First-principles data

We ran HSE06+D3(BJ) on PtSe<sub>3</sub>TeV in Cm, monoclinic (+3% biaxial strain parallel to (100)) and found that its net magnetic moment is 0.2 μB per atom. When S2Sn (CdI2 type, P-3m1) is measured, the smallest direct gap is 2.88 eV (single crystal, forbidden direct transitions, optical absorption). We ran DFT-HSE06 on S<sub>2</sub>Sn in Fd-3m, cubic and found that its calculated smallest direct gap is 2.219 eV. When Ca2TiSnO6 in Fm-3m (on the lattice of Pb2TiSnO6) is calculated with PBEsol+U, the calculated band gap is 3.2 eV. When C<sub>9</sub>H<sub>7</sub>N<sub>5</sub> in P-1, triclinic (pressurized to 1.5 GPa) is calculated with rVV10 (remark: doubtful), the hole mass (harmonic mean over directions) is 3.296 m_e. We ran HSE06+D3(BJ) on HfS<sub>8</sub>TiZr<sub>2</sub> in C2, monoclinic and found that its calculated smallest direct gap is 1.567 eV. Experiment gives FeTeCl7 (P1) a volume of 29.35 Å³/atom (diffraction). We ran r2SCAN+D3(BJ) on FeTeCl7 in P1 and found that its volume is 28 Å³ per atom. We ran DFT-PBEsol on ScTaPd6 in P4/mmm and found that its density of states within about 0.4 eV of the Fermi level is 0.463 states/eV per atom. When O<sub>9</sub>Sc<sub>4</sub>Sr<sub>3</sub> in R3, rhombohedral is calculated with DFT-PBEsol, the volume is 14 Å³ per atom. When C<sub>2</sub>H<sub>14</sub>F<sub>4</sub>O<sub>5</sub>TeZr in P-1, triclinic is calculated with DFT (LDA), the calculated band gap is 4.1 eV. We ran DFT-r2SCAN on pyrite-type O<sub>2</sub>Pb and found that its longitudinal speed of sound in a polycrystal is 4.912 km/s, its transverse speed of sound in a polycrystal is 2.524 km/s and its elastic Debye temperature is 359.0 K. We ran rigid-ion Morse (force field) on tetragonal O<sub>3</sub>SrTi (-2% biaxial strain parallel to (001)) (remark: doubtful) and found that its energy relative to the unstrained cell is 8.252 meV/atom and its mean in-plane stress, positive in tension is -5.652 GPa. We ran HSE06+D3(BJ) on C<sub>4</sub>H<sub>8</sub>N<sub>10</sub>O<sub>8</sub> in P-1, triclinic (remark: without LO-TO splitting) and found that its highest zone-center phonon frequency is 3465 cm⁻¹. We ran vdW-DF2 on PbZnSeTe in P2/m and found that its formation energy is -0.4 eV per atom. When Al<sub>8</sub>Au in I4/mmm, tetragonal (-0.75% biaxial strain parallel to (100)) is calculated with EAM (force field), the energy relative to the unstrained cell is 0.653 meV/atom and the mean in-plane stress, positive in tension is -0.851 GPa. We ran DFT-r2SCAN on HfO<sub>3</sub>Zn in R-3, rhombohedral (pressurized to 6 GPa) and found that its volume is 11 Å³ per atom. We ran GFN1-xTB (tight binding) on Ge<sub>4</sub>SiSn<sub>7</sub> in P3m1, trigonal and found that its volume is 29 Å³ per atom.